revPBE run on rhombohedral MnS in R-3m, no. 166 finished: max. atomic spin moment ms = 4.254 μB [measured: MnS (α, Fm-3m): ordered moment = 5 μB (for Mn, low temperature, neutron diffraction)]
PBE+U run on orthorhombic FeEu2B4 in Ibam, no. 72 finished: max. atomic spin moment ms = 6.710 μB
DFT-PBE run on orthorhombic MnSe in Pmc21, no. 26 finished: max. atomic spin moment ms = 4.434 μB
DFT-PBE run on orthorhombic Ni4Ta3B7 in Cmcm, no. 63 finished: max. atomic spin moment ms = 0.000 μB
DFT-HSE06 run on tetragonal MnBaSb2 in I4/mmm, no. 139, [110] axis strained uniaxially by +0.75% finished: max. atomic spin moment ms = 4.341 μB [measured: MnBaSb2 (I4/mmm): ordered moment = 3.95 μB (for Mn, at 4 K, by neutron diffraction, on a single crystal)]
PBE+U run on tetragonal MoNiPb2O6 in I4/m, no. 87 finished: max. atomic spin moment ms = 1.800 μB
DFT-r2SCAN run on HfTiV2O8 in Cmm2 finished: max. atomic spin moment ms = 1.045 μB
DFT-PBE run on orthorhombic Co2Cr2LuB in Cmm2, no. 35 finished: max. atomic spin moment ms = 0.080 μB
r2SCAN+rVV10 run on trigonal H2NiO2 in P-3m1, no. 164, P = 1 GPa finished: max. atomic spin moment ms = 1.685 μB [measured: H2NiO2 (beta, brucite type, P-3m1) at ambient pressure: ordered moment = 2 μB (powder, for Ni, neutron diffraction)]
DFT-r2SCAN run on rhombohedral BiMn3O8 in R-3m, no. 166 finished: max. atomic spin moment ms = 2.826 μB
SCAN run on KTiOSe in Pmm2, +0.75% biaxial strain in the (100) plane finished: max. atomic spin moment ms = 0.890 μB
DFT-r2SCAN run on orthorhombic TaMn3KO9 in Pmn21, no. 31 finished: max. atomic spin moment ms = 2.980 μB